Task: estimate the DFT (r2SCAN) result for the (100) surface of Ga5NPAs3 [Imm2] (7.6 Å film).
Answer: valence band maximum below the vacuum level 5.0 eV

Task: estimate the PBEsol+DMFT result for Ti₃Cu₂AgS₈ (titanium copper silver sulfide) [R3̄m, no. 166].
Answer: max. long-lived d moment (PM state) 0.056 Bohr magnetons, largest instantaneous d-shell moment m_inst 1.472 Bohr magnetons and quasiparticle mass enhancement 1/Z 1.058

Q: What does MACE-MPA-0 (machine-learned potential) give for a boron atom occupying a beryllium lattice site (BBe) in BeZn₃Se₄ (beryllium zinc selenide) [I4̄2m, no. 121] (1/4 substitution)?
A: The energy of substitution is 2.7 eV.

Task: estimate the DFT-PBEsol result for a neutral barium self-interstitial (Baᵢ) in Ba₂S (barium sulfide) [P4/nmm, no. 129] (24-atom supercell).
Answer: N(E) within ~0.4 eV of EF 0.782 states/eV per atom

Q: What does DFT-PBEsol give for a neutral magnesium antisite on the zinc site (MgZn) in Mg-Cu-Zn compound Mg₂Cu₃Zn [P6₃/mmc, no. 194] (36-atom supercell)?
A: The N(E) within ~0.4 eV of EF is 0.342 states/eV per atom.

Task: estimate the hybrid DFT (HSE06) result for a germanium atom occupying an oxygen lattice site (GeO) (2-fold site) in β-zinc molybdenum oxide (doped with 12.5% germanium).
Answer: lattice parameter a 4.848 Å, unit-cell parameter b 6.508 Å, lattice parameter c 5.230 Å and atomic volume change ΔΩ/Ω0 19.61 %

Q: What does hybrid DFT (HSE06) give for a rhenium atom occupying a silicon lattice site (ReSi) in beta-cristobalite silicon(IV) oxide [I4̄2d, no. 122] (1/16 substitution)?
A: The calculated width of the largest electronic gap close to EF is 3.286 eV, the calculated HOMO-LUMO gap is 2.759 eV and the cell spin magnetic moment is 1 Bohr magnetons.
Experimentally, undoped SiO2 (quartz, P3121) has a band gap of 9.0 eV (approximate).

Task: estimate the rVV10 result for TiCr₂TeS₅ [Cm, no. 8].
Answer: N(E) within ~0.4 eV of EF 0.477 states/eV per atom, spin polarisation near the Fermi level 57.24 %, largest local magnetic moment (spin contribution) 2.354 Bohr magnetons and TiCr₂Te₆–TiCr₂S₆ mixing energy (C2/m endmembers as reference) -24.09 meV per atom

Task: estimate the hybrid DFT (HSE06) result for an oxygen atom occupying a sulfur lattice site (OS) (site 2 of 3) in La₃CuSiS₇ [P6₃, no. 173] (1/14 substitution) (remark: doubtful: it includes the strain energy of another functional's geometry).
Answer: energy of substitution -0.9 eV

Task: estimate the DFT (LDA) result for a gold atom occupying a palladium lattice site (AuPd) (next to 2 In and 10 Pd) in Pd-In compound Pd₅In [R32, no. 155] (1/20 substitution) (remark: doubtful).
Answer: N(E) within ~0.4 eV of EF 0.914 states/eV per atom

Task: estimate the DFT (LDA) result for a (110) film of Ti-Pd-Sn compound TiPd₂Sn (roughly 9 angstroms thick).
Answer: N(E) within ~0.2 eV of EF 0.914 states/eV per atom

Q: What does DFT-PBEsol give for Pd₂NiPt₃Si₄ (palladium nickel platinum silicide) [Amm2, no. 38]?
A: The E_form is -0.6 eV/atom.

Task: estimate the DFT (r2SCAN) result for W substituting for Zr (site 2 of 4) in Zr5Te6 [P-3m1] (1 in 15).
Answer: lattice parameter a 11.76 Å, lattice parameter c 7.128 Å, average nearest-neighbor distance at the 6-coordinate dopant site 2.847 Å and atomic volume change ΔΩ/Ω0 -1.347 %

Task: estimate the hybrid DFT (HSE06) result for NaN3 [R-3m].
Answer: lattice parameter a 3.683 Å, lattice parameter c 15.21 Å, theoretical density 1.812 g/cc, mean nearest-neighbor separation 1.507 Å and min. internuclear distance 1.166 Å
Measurements on it find a = 3.646, c = 15.223 Å (diffraction) and a density of 1.846 g/cm³ (F5_1, trigonal).

Q: What does DFT (r2SCAN) give for the neutral iodine vacancy (VI) (site 1 of 2) in a sheet of ZrI₂ (zirconium(II) iodide) (iodine-rich, 36 atoms/cell) (remark: doubtful: it includes the strain energy of another functional's geometry)?
A: The E_f is 3.1 eV.

Q: What does hybrid DFT (HSE06) give for a neutral Mg-on-Cu antisite in MgH6Cu3O6Cl2 [P-3m1] (36-atom cell, from the pure elements) (remark: doubtful: it includes the strain energy of another functional's geometry)?
A: The E_f is -4.1 eV.

Q: What does DFT (r2SCAN) give for the neutral strontium vacancy (VSr) (next to 3 Ba and 5 Sr) in Ba-Sr compound Ba₂Sr₇ [P3̄m1, no. 164] (36-atom supercell)?
A: The N(E) within ~0.4 eV of EF is 1.457 states/eV per atom.

Task: estimate the DFT (r2SCAN) result for the neutral aluminum vacancy (VAl) (site 5 of 5) in InAl₅N₄P₂ [Cm, no. 8] (pure-element reservoirs, 36-atom supercell).
Answer: E_f 3.2 eV

Task: estimate the DFT-PBEsol result for RbK₂ReO₄ (rubidium potassium rhenium oxide) [I4̄, no. 82].
Answer: lattice parameter a 6.236 Å, theoretical density 4.477 g/cc, mean nearest-neighbor separation 2.154 Å and average nearest-neighbor distance around K (CN = 4) 2.668 Å

Q: What does DFT (r2SCAN) give for a zinc atom occupying a germanium lattice site (ZnGe) in Yb₂SnGe₂ (ytterbium tin germanide) [P4/mbm, no. 127] (1/12 substitution) (remark: doubtful: two programs disagree under PBEsol)?
A: The N(E) within ~0.4 eV of EF is 4.228 states/eV per atom.

Q: What does SG4 give for a (112̄0)-oriented Pb₂SnS₂Te surface [P3̄m1, no. 164] (8.5 Å slab)?
A: The calculated band gap is 0.9 eV.

Task: estimate the DFT (r2SCAN) result for the (101̄0) surface plane of Pb₂CdSe₃ (lead cadmium selenide) [P3̄m1, no. 164] (14.6 Å slab).
Answer: E_vac − E_CBM 3.8 eV

Q: What does DFT (LDA) give for Sn5GeN8 [R-3m]?
A: The E_form is -0.3 eV/atom.

Task: estimate the hybrid DFT (HSE06) result for the (010) surface plane of BaZn₂Sb₂ (barium zinc antimonide) [Pnma, no. 62] (4.5 Å slab).
Answer: calculated minimum direct band gap 1.495 eV

Q: What does DFT (r2SCAN) give for a carbon atom occupying a boron lattice site (CB) in CuAl2-type iron hemiboride (1/8 substitution)?
A: The energy of substitution is 1.8 eV.

Task: estimate the DFT-PBEsol result for the Zr-Ru compound ZrRu [Cmcm, no. 63].
Answer: N(E) within ~0.4 eV of EF 0.592 states/eV per atom

Q: What does MS-PBEl give for Bi₃SbSe₈ [P1, no. 1]?
A: The me* is 0.18 m₀.

Q: What does DFT (r2SCAN) give for a bismuth atom occupying a nickel lattice site (BiNi) in H₂NiC₂N₄ [Pnnm, no. 58] (1/4 substitution)?
A: The cell spin magnetic moment is 5 Bohr magnetons and the largest local magnetic moment (spin contribution) is 1.571 Bohr magnetons.

Task: estimate the DFT (r2SCAN) result for the Mn-Ir compound MnIr₃ [Pm3̄m, no. 221].
Answer: V/N 14 A^3/atom

Q: What does DFT-PBEsol give for a neutral zinc antisite on the magnesium site (ZnMg) in Mg-Rh-Zn-Ga compound MgRh₂ZnGa₂ [P3̄m1, no. 164] (36-atom supercell)?
A: The N(E) within ~0.4 eV of EF is 0.413 states/eV per atom.

Task: estimate the HISS result for the (110) surface plane of Ca₂Ti₃O₈ (calcium titanium oxide) [C2/m, no. 12] (15.7 Å slab).
Answer: calculated minimum direct band gap 5.269 eV

Task: estimate the DFT (r2SCAN) result for the neutral silver vacancy (VAg) (site 3 of 7) in Au-Ag-Zn compound AuAg₁₄Zn [Amm2, no. 38] (32-atom supercell).
Answer: mean outward NN displacement Δr around the defect -0.032 Å and largest displacement magnitude among host-lattice atoms 0.055 Å